Simulation summary

NbWAl10 (P312) (1 + 1 superlattice) was studied in LAK, where its theoretical band gap equals 0.00 eV.
Within DFT (PBE), ordered Sn0.5Si0.25Ge0.25 (P2/m) ((1+1) SL) is found to have a theoretical band gap of 0.00 eV.
AgAuCuIn (Pmm2) (1 + 1 superlattice) was studied in MS2, where its theoretical band gap equals 0.00 eV.
Within GW (G0W0@PBE), ordered In0.5Ga0.5N (Cm) is found to have a theoretical band gap of 0.84 eV. Experimentally, In0.5Ga0.5N (alloy, wurtzite, P63mc) has a band gap of 1.75 eV (film, 295 K, optical absorption).
Within optB88-vdW, a nanosheet of MoSTe (2L, parallel, top-layer S over bottom-layer Mo) is found to have a theoretical band gap of 0.00 eV.
ZrTi (P-6m2) (3 + 3 superlattice) was studied in SCAN, where its theoretical band gap equals 0.00 eV.
Sr2MgZnF8 (P4/mmm) ((2+2) SL) was studied in HSE06@PBE, where its theoretical band gap equals 6.48 eV.
Ni4PtGeSi2 (Pmm2) ((1+1) SL) was studied in PW91, where its theoretical band gap equals 0.00 eV.
Within PBE0, wurtzite HgSe (P63mc) (remark: doubtful: the k-mesh, or the interpolation on it, may be too coarse) is found to have a theoretical band gap of 0.67 eV. Experiment gives HgSe (F-43m) a band gap of 0.0 eV (zero-gap material).
Within DFT (r2SCAN), Hf2Ti2CN (I-4m2) (1 + 1 superlattice) is found to have a theoretical band gap of 0.00 eV.
Within DFT (PBEsol), a nanosheet of MoTe2 (2L, parallel orientation, Te eclipsing Te) is found to have a theoretical band gap of 1.07 eV.
Within LAK, LiBiTi2O6 (R3) is found to have a theoretical band gap of 3.26 eV.
Within rev-vdW-DF2, alpha-SnS (Pnma) is found to have a theoretical band gap of 0.81 eV. In the lab, it shows a band gap of 1.05 eV (alpha-SnS, orthorhombic Pnma).
A sheet of MgSiS3 (two layers, turned 180°, S over S) was studied in DFT (r2SCAN), where its theoretical band gap equals 0.00 eV.
CdSeO4 (Cmcm) was studied in rSCAN, where its theoretical band gap equals 2.28 eV.
Within DFT-LDA, ordered W0.5Mo0.5Se2 (P-6m2) is found to have a theoretical band gap of 0.76 eV. As measured, W0.5Mo0.5Se2 (monolayer, P63/mmc) has an optical gap of 1.57 eV (monolayer, 300 K, photoluminescence).
InGaAl2AsP2Sb (Pm) ((2+2) SL) was studied in DFT (PBEsol), where its theoretical band gap equals 0.23 eV.
Within AM05, Al2Ga2P3As (Pm) (2 + 2 superlattice) is found to have a theoretical band gap of 1.36 eV.
Within DFT (PBE), MgZnSSe (Pm) ((1+1) SL) is found to have a theoretical band gap of 1.86 eV.
K2Pb2PSb (P3m1) was studied in DFT (PBEsol), where its theoretical band gap equals 0.28 eV.
A nanosheet of Cr2S2Se was studied in hybrid DFT (HSE06), where its theoretical band gap equals 0.00 eV.
Within DFT (PBE), MnCdAsI (P3m1) is found to have a theoretical band gap of 0.00 eV.
Within GW (G0W0@PBEsol), AlGaB2P4 (P3m1) ((1+1) SL) is found to have a theoretical band gap of 0.97 eV.
Within HSE06@PBE, a sheet of WTe2 is found to have a theoretical band gap of 1.53 eV.